DFT results

r2SCAN+rVV10 gives Hf2 N1(110) surface [#136] a surface energy of 2.67 J/m^2. r2SCAN, from the Fermi surface predicts that Mo1 Ni9 Zn2 [#123] has an average plasma frequency of 2.48 eV. r2SCAN+rVV10 predicts that SbTe2F6 [P-1] has a compression modulus of 20 GPa. the study of a defect in DD-RSH-CAM (with r2SCAN+rVV10's lattice and size correction) predicts that a Ca_i center in Bi1 I1 In2 Se4 [#62] has a donor level below the CBM (DD-RSH-CAM) of 0.20 eV and a distance of the deepest charge transition level from the closer band edge, calculated with DD-RSH-CAM of 0.20 eV. r2SCAN+rVV10 predicts that the (31-1) surface of Nd5Te7 [C2/m] has a WF of 3.57 eV. DFT-r2SCAN predicts that Mo6 Nb3 W1(010) surface [#11] has a WF of 4.49 eV. the study of a defect in HSE06 (with r2SCAN's lattice and size correction) predicts that a Be_Ge center in Be2 Ge1 N4 Si1 [#82] has a depth of the defect donor level from the conduction band edge (HSE06 hybrid functional) of 4.00 eV, a defect acceptor ionization energy EA − EV calculated with HSE06 of 1.01 eV and a HSE06 ionization energy of the deepest defect level, measured from the nearer band edge of 1.65 eV. r2SCAN+U gives Cu28 La3 O48 Y1 [#202] a shear modulus of elasticity of 97 GPa and a modulus of elasticity of 251 GPa. DFT-r2SCAN predicts that Hf1 Sb1 Sc1 [#139] has a V/N of 22.7 Å^3/atom. DFT-r2SCAN gives a neutral O vacancy in PbCu2O2 [C2/c] (O-rich) a defect formation enthalpy ΔHf of 3.41 eV. DFT-r2SCAN gives a dilute Bi solute in HfTiC2 [R-3m] a solution enthalpy ΔH_sol of bismuth of 6.32 eV, an enthalpy of solution of Bi at saturation of 6.32 eV and a lattice volume change per dissolved bismuth atom of 23.3 Å³. r2SCAN+rVV10 predicts that CsSn4S8 [R-3m] has a calculated density of 3.51 g/cm^3, a formation energy ΔEcp relative to the most competing phases of 20 meV atom⁻¹, an E_coh of 3.67 eV atom⁻¹ and a density of states at the Fermi level of 0.24 per eV per atom. r2SCAN+rVV10 predicts that a V_Bi⁰ center in Bi2 Ca1 Rh1 [#129] (Bi-rich) has a defect formation enthalpy ΔHf of 0.81 eV. HSE06, as a correction to r2SCAN+rVV10 predicts that the (001) surface of Sr2Pr2NiCrO8 [Amm2] (remark: the crystal distorts in a learned potential; 4f levels left out) has an IP_HSE06 of 4.27 eV and a HSE06 electron affinity of 2.51 eV. RPBE predicts that In12 La3 Zr1(114) surface [#123] has an adsorption energy of intact N2 (RPBE) of -0.46 eV. DFT-HSE06 predicts that Ba16 Hf3 O48 Si1 Ti12 [#160] (without spin polarization) has an enthalpy of formation of -3.23 eV atom⁻¹. DFT-r2SCAN predicts that Ca2 Li1 N2 Ni1 [#47] has a calculated density of 3.18 g/cm^3, a formation energy ΔEcp relative to the most competing phases of -11 meV atom⁻¹ and an E_coh of 4.11 eV atom⁻¹. DFT-r2SCAN predicts that a Co_i center in Gd3Al5O12 garnet has an Eb of one added Co atom of -5.81 eV, a volume change on inserting one Co atom of 14.8 Å³ and a Co-induced change in net cell magnetic moment (one atom added) of 1 Bohr magnetons. DFT-r2SCAN predicts that double perovskite Ca2CrWO6(001) surface has a surface energy of 1.35 J/m^2. DFT-r2SCAN predicts that Al1 Ni6 Te2 [#107] has a compression modulus of 124 GPa. DFT-r2SCAN predicts that Ga3 Ta5(411) surface [#140] has a WF of 4.29 eV. DFT-r2SCAN gives Ge1 Ir1 Ti1 [#62] an enthalpy of formation of -0.78 eV atom⁻¹. DFT-r2SCAN gives Al1 As1 F1 Na1 O4 [#15] a V/N of 11.1 Å^3/atom. Experiment gives Al1 As1 F1 Na1 O4 (C2/c) a volume of 10.93 Å³/atom (diffraction). DFT-r2SCAN gives Ni5O6 [C2/m] a V/N of 9.5 Å^3/atom. DFT-r2SCAN predicts that Bi7 Ga1 O32 Sb8 [#5] has a V/N of 13.2 Å^3/atom. DFT-r2SCAN gives CsNdW2O8 [C2/c] (remark: 4f moments left out) a total magnetic moment per atom of 0.00 μB/atom. DFT-r2SCAN gives cubic AlAs a calculated density of 3.70 g/cm^3 and a formation energy ΔEcp relative to the most competing phases of -631 meV atom⁻¹. As measured, AlAs (F-43m) has a density of 3.76 g/cm³ (zincblende). DD-RSH-CAM with spin-orbit coupling predicts that Ba3 O7 Sr4 [#71] has a calculated bandgap energy of 5.22 eV. DFT-r2SCAN predicts that Al4 C5 Hf2(0001) surface [#166] has a WF of 4.14 eV. DFT-HSE06 gives CaThBr6 [Pmma] a calculated smallest direct gap of 3.26 eV. DFT-r2SCAN gives Heusler Ni2HfAl(110) surface a CH4 adsorption energy ΔE_ads in the molecular state from r2SCAN of -0.27 eV. r2SCAN+rVV10 predicts that S1 Sc2 [#129] (remark: the magnetic order is undecided) has a maximum on-site magnetic moment of 0.17 Bohr magnetons, a saturation magnetization of 0.00 T, a magnitude of the spin polarization at the Fermi level of 0.00 % and a ferromagnetic stabilization energy relative to the lowest competing magnetic order of -2 meV per magnetic atom.